With DFT (PBEsol), we obtain for AsGaIn2P2 [I-4m2] a volume of 24 Å³/atom.
Experimentally, Ta (Im-3m) has an electron–phonon coupling constant of 0.78 (inversion of superconducting tunnelling spectra). Calculations on body-centered cubic Ta with r2SCAN meta-GGA yield an electron-phonon coupling constant λ of 1.017 and an electrons' mean free path at 300 K of 3.366 nm.